Calculated properties

Q: What does rev-vdW-DF2 give for the (11-20) surface of Zn2SSe in R3m (7.9 Å film)?
A: The calculated band gap is 1.99 eV.

Task: estimate the r2SCAN meta-GGA result for the WMoSi₄ (100) surface in Cmmm, orthorhombic (thickness t = 6.8 Å).
Answer: calculated band gap 0.00 eV

Task: estimate the PBE0@PBE result for a 2D sheet of Zr₂HfSe₆ in R3̄, rhombohedral (2-layer slab).
Answer: calculated band gap 1.77 eV

Q: What does rev-vdW-DF2 give for a 2D sheet of GeSb₂S₂Te₂ in R3m, rhombohedral (1-layer slab)?
A: The calculated band gap is 0.83 eV.

Task: estimate the DFT-LDA result for Sn₃Si₅ in Amm2, orthorhombic.
Answer: calculated band gap 0.00 eV

Task: estimate the DFT (PBEsol) result for HgGa2Te4 in I-42m.
Answer: calculated band gap 0.34 eV

Task: estimate the HSE06@PBE result for the (110) surface of chalcopyrite AgGaS2 in I-42d (6.1 Å film).
Answer: calculated band gap 2.94 eV
In experiments on bulk AgGaS2 (I-42d), the band gap is 2.6 eV.

Q: What does DFT (PBE) give for ilmenite-type LN in R3̄, rhombohedral?
A: The calculated band gap is 3.94 eV.
Experimentally, LiNbO3 (trigonal, R3c) has a band gap of 4.0 eV.

Q: What does DFT-LDA give for the Heusler SnNi₂Li (110) surface (thickness t = 8.5 Å)?
A: The calculated band gap is 0.00 eV.

Q: What does r2SCAN+rVV10 give for Ca₃SiO in Imma, orthorhombic?
A: The calculated band gap is 0.24 eV.
When Ca3SiO (Imma) is measured, the band gap is 0.87 eV (powder, diffuse reflectance).

Task: estimate the PBE0@PBE result for the Ge₅SSeTe₃ (010) surface in Cm, monoclinic (thickness t = 6.2 Å).
Answer: calculated band gap 1.74 eV

Q: What does DFT (PBEsol) give for the AlZr₂N MAX phase (101̄0) surface (thickness t = 14.0 Å)?
A: The calculated band gap is 0.00 eV.